CaB3O3(OH)5·4H2O (space group P2_1/c)
functional: r2SCAN meta-GGA
elastic stiffness constant C33: 48.1 GPa
elastic stiffness constant C44: 24.2 GPa
elastic stiffness constant C66: 15.0 GPa

BaTm2ZnO5 (space group Pnma)
functional: PBE+D3
static relative permittivity: 20
observed: static permittivity 16.1 (at 9.9 GHz)

SrMgSnSe4 (space group Fdd2), on the r2SCAN+rVV10 structure
functional: r²SCANh
calculated band-gap energy: 3.0 eV
observed: SrMgSnSe4 (orthorhombic): band gap 1.8 eV

spinel tin nitride (space group Fd-3m)
functional: vdW-DF3-opt2
polycrystalline shear modulus G: 96.0 GPa
orientation-averaged Young's modulus: 242 GPa
polycrystalline Poisson's ratio ν: 0.259
elastic stiffness constant C11: 252 GPa
elastic stiffness constant C12: 125 GPa
elastic stiffness constant C13: 125 GPa
observed: shear modulus 64 GPa (γ, spinel, nanoindentation)

Ca2CuO3 (dicalcium cuprate) (space group Immm)
functional: r²SCAN+D4
volume per atom: 12 Å³ per atom
observed: volume 12.56 Å³/atom (diffraction)

Ce15B8N25 (space group R-3c)
functional: r²SCAN+rVV10
energy of cohesion: 6.57 eV per atom

Yb2CdS4 (space group Fd-3m)
functional: BEEF-vdW
a: 11.329 Å
observed: a = 11.056 Å (X-ray powder diffraction)

Pt5Se4 (space group P21/c)
functional: r2SCAN meta-GGA
formation energy from the elements: -0.4 eV per atom
observed: formation enthalpy -58 kcal/mol, or -0.279 eV/atom (298 K)

LuMnO3 (space group P63cm)
functional: SCAN
a: 5.990 Å
unit cell dimension c: 11.378 Å
observed: a = 6.04, c = 11.395 Å (single crystal, powder X-ray diffraction of ground crystal)

K2Mg(CO3)2 (potassium magnesium carbonate) (space group R-3m)
functional: HSE06 hybrid DFT
K0: 55 GPa
observed: bulk modulus 57 GPa (single crystal, synchrotron single-crystal XRD in a diamond-anvil cell)

hexagonal La2O2S (space group P-3m1)
functional: optB88-vdW
a: 4.056 Å
unit cell dimension c: 6.951 Å
observed: a = 4.045 Å (hexagonal)

β-potassium hexafluoroaluminate (space group I4/m)
functional: vdW-DF-cx
volume per atom: 15 Å³ per atom

AsI3 (arsenic triiodide) (space group R-3)
functional: rev-vdW-DF2
remark: it relaxed far from the starting structure
calculated minimum direct energy gap: 1.96 eV

Ni3TeO6 (space group R3), on the r2SCAN+U structure
functional: B3LYP
calculated band-gap energy: 3.5 eV
observed: optical gap 2.6 eV (roughly, the onset of strong interband transitions, at 4.2 and 300 K, from optical transmittance, on a single crystal)

YbAgGe (space group P-62m)
functional: vdW-DF2
elastic stiffness constant C33: 56.1 GPa
elastic stiffness constant C44: 32.0 GPa
elastic stiffness constant C66: 17.1 GPa
observed: C33 39.7 GPa (ZrNiAl type, single crystal, 4.2 K, ultrasonic phase comparison), C44 34.4 GPa (hexagonal, single crystal, 4.2 K, zero field, ultrasonic phase comparison), C66 25 GPa (hexagonal, single crystal, 4.2 K, zero field, ultrasonic phase comparison)

RbBiGeS4 (space group P21/c), on the r2SCAN+rVV10 structure
functional: LAK
calculated band-gap energy: 2.4 eV
observed: RbBiGeS4 (monoclinic): band gap 2.23 eV